SrCaHf2O6 (Fm-3m) by rSCAN (remark: doubtful) → hole effective mass m_h* harmonically averaged over directions 1.266 mₑ
IrCuF8 (Imm2), uniaxially strained by -2.25% along [100], zero transverse strain by PET-OMat-S+D3(BJ) (machine-learned potential) → elastic strain energy 2.473 meV/atom, applied uniaxial stress (σ > 0 for tension) -2.698 GPa
Rb2NiTe2 (Immm), +2% [010] uniaxial strain by DFT-PBE (remark: without LO-TO splitting) → top zone-centre optical mode 228 1/cm
cobalt blue (CoAl2O4) by DFT (r2SCAN) (remark: not the ground state) → largest atomic spin magnetic moment 2.442 Bohr magnetons; vs measured: ordered moment 2.4 μB (spinel, powder, for Co, 1.6 K, zero-field 59Co NMR with measured hyperfine coupling)
Ti3VO8 (Cmmm) by DFT-PBEsol → V/N 10.2 Å3/atom
EuNi2As2 (I4/mmm), biaxially strained by -0.8% in the (001) plane by DFT-PBE → lattice constant a 4.076 angstrom, c-axis length 10.23 angstrom, mass per unit volume 8.190 g/cm3, average nearest-neighbour interatomic distance 2.531 angstrom, d_min(As–first shell) 2.367 angstrom, distance from As to its farthest first-shell neighbor 2.367 angstrom; vs measured: unstrained EuNi2As2 (tetragonal ThCr2Si2 type, I4/mmm): a = 4.101, c = 10.047 Å (single crystal, 2 K, single-crystal neutron diffraction)
TaCoAl10 (R-3), biaxially strained by -2.4% in the (0001) plane by DFT-PBEsol → strain component in the direction normal to (0001) 1.399 %
Al4SbPS3 (P-6m2) by PET-OMAD-S (machine-learned potential) → C11 147.0 GPa, C12 73.44 GPa, C13 38.84 GPa, C33 113.6 GPa, C44 -9.89 GPa
ordered InP0.25As0.75 (Pmm2) by PET-MAD-S 1.6 (machine-learned potential) → Debye temperature from elastic wave velocities 238.9 K
sinoite (disilicon dinitride oxide), -1.2% [100] uniaxial strain by PET-MAD-S 1.6+D3(BJ) (machine-learned potential) → V/N 11.7 Å3/atom; vs measured: unstrained Si2N2O (Cmc21): volume 11.82 Å³/atom (diffraction)
ordered Hf0.5Ti0.5N (P-6m2), +2% [1-100] uniaxial strain by CHGNet 0.3.0 (machine-learned potential) → V/N 10.8 Å3/atom
lanthanum lutetium oxide (R-3c) by MS2 → E_form -3.61 eV per atom
ordered MoS0.25Se1.75 (Cm), +1.6% [010] uniaxial strain by PBE+D3(BJ) → distance from S to its farthest first-shell neighbor 2.418 angstrom, ⟨ε_⊥⟩ -0.306 %
CdScAlTe4 (I-4) by SevenNet-l3i5 (machine-learned potential) → V/N 35.4 Å3/atom
beta-GaAlO3 by vdW-DF-C09 (remark: doubtful: it includes the strain energy of another functional's geometry) → E_form -2.64 eV per atom
2H-aluminum phosphide by PBE+D3(BJ) → V/N 20.2 Å3/atom
GeSi2 (I-4m2) by DFT-PBE (remark: doubtful) → m_e* 0.27 mₑ
AlBN2 (P-6m2) by hybrid DFT (HSE06) → computed smallest valence-to-conduction band gap at the same k-point 3.706 eV
KAgBr2 (P-3m1) by DFT-PBEsol → lattice constant a 4.236 angstrom, c-axis length 7.234 angstrom, mass per unit volume 4.532 g/cm3, average nearest-neighbour interatomic distance 2.961 angstrom, d_min(K–first shell) 3.231 angstrom, distance from K to its farthest first-shell neighbor 3.617 angstrom
CoPd (P-6m2) by DFT-PBEsol → free-carrier plasma energy in the c direction 5.936 eV, product of resistivity and electron mean free path, averaged over directions 6.929 10⁻¹⁶ Ω m², product of resistivity and electron mean free path in the ab plane 6.556 10⁻¹⁶ Ω m², ρ × λ parallel to the c axis 7.820 10⁻¹⁶ Ω m²
ordered NiGe0.5Si0.5 (Pmm2) by PW91 → density of states within about 0.2 eV of the Fermi energy 0.471 states/eV per atom, avg. Fermi velocity v_F 5.291 10⁵ m/s
1T-tin disulfide, biaxially strained by -1.6% in the (0001) plane by PET-OMat-S+D3(BJ) (machine-learned potential) → V/N 22.2 Å3/atom
ScInAl2O6 (R3) by DFT-PBEsol → hole effective mass m_h* harmonically averaged over directions 2.086 mₑ
ordered Sc0.5Al0.5N (P4/mmm), +2% [100] uniaxial strain by DFT-PBEsol → c-axis length 4.284 angstrom, mass per unit volume 4.126 g/cm3, average nearest-neighbour interatomic distance 2.142 angstrom, d_min(Al–first shell) 2.142 angstrom, distance from Al to its farthest first-shell neighbor 2.167 angstrom, ⟨ε_⊥⟩ -0.346 %